Computed values

hexagonal Fe<sub>3</sub>GaSi<sub>2</sub> in P6/mmm, #191 by r²SCAN → volume 14 Å³/atom
tetragonal NaTa<sub>7</sub>W<sub>6</sub>Bi<sub>2</sub> in P4/mmm, #123 by r²SCAN → volume 19 Å³/atom
cubic Mg<sub>2</sub>Ge<sub>3</sub>O<sub>8</sub> in P4<sub>3</sub>32, #212 by r²SCAN → volume 11 Å³/atom
monoclinic BeCdGe<sub>2</sub>As<sub>4</sub> in Pc, #7 by r²SCAN → volume 22 Å³/atom
ottemannite Sn2S3 in Pnma by r2SCAN+rVV10 → volume 24 Å³/atom; vs experimental value: volume = 23.28 Å³/atom (diffraction)
monoclinic Ni<sub>3</sub>In<sub>2</sub>Si<sub>2</sub> in P2<sub>1</sub>/m, #11 by r²SCAN → volume 15 Å³/atom
MnGe in P63/mmc by r²SCAN → volume 16 Å³/atom
trigonal Sc<sub>2</sub>HfN in P3m1, #156 by r²SCAN → volume 17 Å³/atom
monoclinic BiAsS<sub>3</sub> in P2<sub>1</sub>/c, #14 by r2SCAN+rVV10 → volume 24 Å³/atom
Cu3Au-type Pt<sub>3</sub>Zn by r²SCAN → volume 15 Å³/atom; vs experimental value: volume = 14.75 Å³/atom (diffraction)
monoclinic SrLaPrCo<sub>2</sub>ThO<sub>8</sub> in Cm, #8 by HSE → volume 14 Å³/atom
orthorhombic Y<sub>2</sub>NiN in Cmcm, #63 by r²SCAN → volume 17 Å³/atom
monoclinic Sc<sub>2</sub>Ta<sub>3</sub>C<sub>5</sub> in C2/m, #12 by r²SCAN → volume 12 Å³/atom
orthorhombic WSiO<sub>5</sub> in Pna2<sub>1</sub>, #33 by r²SCAN → volume 14 Å³/atom
K2NiF4-type CaNdAlO<sub>4</sub> in I4mm, #107 by HSE → volume 12 Å³/atom
tetragonal Ta<sub>2</sub>O<sub>5</sub> in P4/nmm, #129 by HSE → volume 14 Å³/atom; vs experimental value: Ta2O5 (Pmmm): volume = 12.73 Å³/atom (diffraction)
monoclinic TaReO<sub>6</sub> in P2<sub>1</sub>, #4 by r²SCAN → volume 13 Å³/atom
Zr3O in P63/mmc by r²SCAN → volume 18 Å³/atom; vs experimental value: Zr3O (R-3c): volume = 17.83 Å³/atom (diffraction)
tetragonal Ni<sub>21</sub>Sn<sub>2</sub>B<sub>20</sub> in I4/mmm, #139 by r²SCAN → volume 9 Å³/atom
Pt5Cu3P2 in I4/mmm by r²SCAN → volume 14 Å³/atom
rhombohedral DyInS<sub>2</sub> in R-3m, #166 by r2SCAN+rVV10 → volume 25 Å³/atom
orthorhombic YRuSi in Pnma, #62 by r²SCAN → volume 18 Å³/atom
Ta2Ga2C in P-3m1 by r²SCAN → volume 15 Å³/atom
trigonal Sc<sub>3</sub>Hf<sub>3</sub>Hg<sub>2</sub>PbB<sub>8</sub>N in P31m, #157 by r²SCAN → volume 13 Å³/atom